Simulation summary

Within rev-vdW-DF2+SOC, theta-MnN [I4/mmm] (+0.8% biaxial strain in the (001) plane) is found to have an electronic DOS in a window of about ±0.4 eV centered on the Fermi energy of 0.477 states/eV per atom, a max. atomic spin moment ms of 3.140 Bohr magnetons and a largest single-atom μ_orb (magnitude) of 0.003 Bohr magnetons. In experiments on unstrained MnN (theta-MnN, tetragonally distorted NaCl type, I4/mmm), the ordered moment is 3.3 μB (for Mn, 300 K, neutron powder diffraction).
HfZr3Ag8 [Immm] (on the lattice of HfZr3Pd8) was studied in HSE06 hybrid DFT, where its electronic DOS in a window of about ±0.4 eV centered on the Fermi energy equals 0.324 states/eV per atom.
monoclinic Sc3PtCu2 [P2/m] was studied in r2SCAN meta-GGA, where its electronic DOS in a window of about ±0.4 eV centered on the Fermi energy equals 0.622 states/eV per atom and its Γ-point frequency of the computational cell's topmost phonon branch equals 252.5 cm^-1.
Within r²SCAN+D3(BJ), monoclinic TaTiHf2Nb2Si4 [P2/m] is found to have an electronic DOS in a window of about ±0.4 eV centered on the Fermi energy of 0.350 states/eV per atom and a ΔH_mix relative to TaTiNb4Si4 (P4/m) and TaTiHf4Si4 (P4/m) of -6.599 meV per atom.
monoclinic Pt2S2SeTe [Pm] was studied in vdW-DF3-opt1, where its electronic DOS in a window of about ±0.4 eV centered on the Fermi energy equals 0.268 states/eV per atom.
Within vdW-DF-cx, FeIn2 [Fmmm] (on the lattice of FeSn2) is found to have an electronic DOS in a window of about ±0.4 eV centered on the Fermi energy of 0.733 states/eV per atom and a max. atomic spin moment ms of 1.831 Bohr magnetons.
cubic YMg3Pt4Sb4 [P-43m] was studied in r2SCAN meta-GGA (remark: doubtful), where its electronic DOS in a window of about ±0.4 eV centered on the Fermi energy equals 0.340 states/eV per atom and its ΔH_mix relative to MgPtSb (F-43m) and YPtSb (F-43m) equals 24.45 meV per atom.
orthorhombic ZrPdLi [Fmm2] was studied in DFT-LDA, where its electronic DOS in a window of about ±0.4 eV centered on the Fermi energy equals 0.719 states/eV per atom.
tetragonal Ta4WRu [P4/mmm] was studied in DFT (PBEsol), where its electronic DOS in a window of about ±0.4 eV centered on the Fermi energy equals 0.571 states/eV per atom.
monoclinic NbSe3S8 [C2] was studied in rSCAN, where its electronic DOS in a window of about ±0.4 eV centered on the Fermi energy equals 0.450 states/eV per atom.
Within r2SCAN meta-GGA, trigonal LaInGe2 [P-3m1] is found to have an electronic DOS in a window of about ±0.4 eV centered on the Fermi energy of 0.364 states/eV per atom and a Γ-point frequency of the computational cell's topmost phonon branch of 194.6 cm^-1.
ScZrIn [Cmcm] was studied in HISS (remark: doubtful: a missing or small moment may come from starting with too little spin, or none), where its electronic DOS in a window of about ±0.4 eV centered on the Fermi energy equals 0.906 states/eV per atom.
Within HISS, Mg3LaAl8 [P3m1] is found to have an electronic DOS in a window of about ±0.4 eV centered on the Fermi energy of 0.328 states/eV per atom.
monoclinic La3SbBiAs [C2/c] was studied in r2SCAN meta-GGA, where its electronic DOS in a window of about ±0.4 eV centered on the Fermi energy equals 0.122 states/eV per atom.
monoclinic GaAlBSb3 [Cm] was studied in BLYP, where its electronic DOS in a window of about ±0.4 eV centered on the Fermi energy equals 0.058 states/eV per atom.
Ir6PbGe5 [R32] was studied in DFT (PBEsol), where its electronic DOS in a window of about ±0.4 eV centered on the Fermi energy equals 0.404 states/eV per atom, its G_VRH equals 66.01 GPa, its E_Hill equals 177.3 GPa, its Γ-point frequency of the computational cell's topmost phonon branch equals 244.6 cm^-1, its ΔH_mix relative to IrPb (P63/mmc) and IrGe (P63/mmc) equals -44.58 meV per atom and its VRH Poisson's ratio equals 0.343.